{"formula": "MoRh2Al3", "sg": "P4/mmm", "xc": "GGA-PBEsol", "net magnetic moment μ [μB per atom]": 0.06}
{"formula": "orthorhombic Ag1 Ni1", "sg": "Cmmm, No. 65", "xc": "GGA-PBEsol", "net magnetic moment μ [μB per atom]": 0.18}
{"formula": "tetragonal americium oxybromide", "sg": "P4/nmm, No. 129", "xc": "HSE", "net magnetic moment μ [μB per atom]": 2.00}
{"formula": "trigonal Fe1 Ni2", "sg": "P-3m1, No. 164", "measured": "Fe1 Ni2 (alloy, Fm-3m): saturation moment per atom 1.444 μB (2 K, SQUID)", "xc": "MGGAC", "net magnetic moment μ [μB per atom]": 1.41}
{"formula": "xenotime-type gadolinium arsenate", "xc": "r²SCAN", "net magnetic moment μ [μB per atom]": 1.17}
{"formula": "cubic Al1 Cd1 Fe6", "sg": "Pm-3, No. 200", "case": "(1,1) superlattice", "xc": "GGA-PBEsol", "net magnetic moment μ [μB per atom]": 1.64}
{"formula": "cubic Pt4 Sn1 U1", "sg": "F-43m, No. 216", "xc": "HSE", "net magnetic moment μ [μB per atom]": 0.39}
{"formula": "hexagonal Co1 Ge1 Mn1", "sg": "P6_3/mmc, No. 194", "measured": "saturation moment per atom 0.9267 μB (hexagonal Ni2In-type, literature measurement)", "xc": "HSEsol", "net magnetic moment μ [μB per atom]": 1.49}
{"formula": "D03 Fe3Ge", "measured": "saturation moment per atom 1.323 μB (saturation magnetisation)", "xc": "DFT-LDA", "net magnetic moment μ [μB per atom]": 1.23}
{"formula": "Fe2PtPdSiGe", "sg": "P4mm", "case": "1 + 1 superlattice", "xc": "rSCAN", "net magnetic moment μ [μB per atom]": 0.66}
{"formula": "tetragonal Au1 Cu1 Pt1 Ti1", "sg": "I-4m2, No. 119", "xc": "GGA-PBEsol", "net magnetic moment μ [μB per atom]": 0.08}
{"formula": "tetragonal Sb1 Te1 U1", "sg": "P4/nmm, No. 129", "measured": "saturation moment per atom 0.6433 μB (2 K, vibrating-sample magnetometry)", "xc": "WC", "net magnetic moment μ [μB per atom]": 0.84}
{"formula": "Mn2FeIr2CoAl2", "sg": "P-4m2", "xc": "LDA (VWN)", "net magnetic moment μ [μB per atom]": 0.88}
{"formula": "GdErB3C2", "sg": "Amm2", "case": "1 + 1 superlattice", "xc": "mBEEF", "net magnetic moment μ [μB per atom]": 1.47}
{"formula": "cubic triiron aluminide", "sg": "Fm-3m, No. 225", "measured": "saturation moment per atom 1.3 μB", "xc": "HSE", "remark": "doubtful: the cells may be in different spin or electronic states, so their differences needn't come from the stated change", "net magnetic moment μ [μB per atom]": 2.03}
{"formula": "rhombohedral Cd3 Co2 Mg4 Zn3", "sg": "R-3m, No. 166", "case": "(1,1) superlattice", "xc": "HSE03", "net magnetic moment μ [μB per atom]": 0.29}